{"formula": "cadmium mercury zinc sulfide CdHgZn4S6", "sg": "P3m1, No. 156", "xc": "DFT-r2SCAN", "average volume per atom [Å^3/atom]": 21.5}
{"formula": "Ba3Sr3As2PBr3", "sg": "Cm, No. 8", "case": "(010) in-plane biaxial strain of +2.4%", "xc": "DFT-r2SCAN", "E_strain [meV per atom]": 6.828, "mean biaxial stress (tension positive) [GPa]": 1.234}
{"formula": "Ca2Co2AgAuGe4", "sg": "C222, No. 21", "xc": "MS1", "remark": "not the ground state; doubtful: it includes the strain energy of another functional's geometry", "formation enthalpy [eV atom⁻¹]": -0.43}
{"formula": "magnesium mercury selenide MgHgSe2", "sg": "I-42d, No. 122", "case": "[001] axis strained by +2%, remaining dimensions unchanged", "xc": "DFT-HSE06", "remark": "without LO-TO splitting", "maximum zone-center phonon frequency (no LO-TO splitting) [cm^-1]": 278}
{"formula": "Ba2Sc2Ag2S4TeSe", "sg": "Amm2, No. 38", "xc": "vdW-DF", "remark": "doubtful", "hole conductivity effective mass (directional harmonic mean) [m_0]": 0.595}
{"formula": "hafnium scandium gallium antimonide HfSc3Ga4Sb4", "sg": "I4mm, No. 107", "case": "at the lattice parameters of HfTi3Ga4Sb4", "xc": "DFT-HSE06", "DOS within ~0.4 eV of EF [states/eV per atom]": 0.426}
{"formula": "Sr2TeCl2", "sg": "P-3m1", "xc": "DFT (LDA)", "G_VRH [GPa]": 19.10, "VRH Young's modulus [GPa]": 50.29, "single-crystal elastic constant C11 [GPa]": 65.25, "single-crystal elastic constant C12 [GPa]": 34.40, "single-crystal elastic constant C13 [GPa]": 37.00}
{"formula": "β-NaFeO2-type MgSiN2", "case": "(001) in-plane biaxial strain of -0.8%", "xc": "MS0", "calculated band gap [eV]": 4.99, "measured": "unstrained MgSiN2 (wurtzite-type superstructure, orthorhombic, Pna21): band gap 5.6 eV (powder, X-ray absorption and emission spectroscopy)"}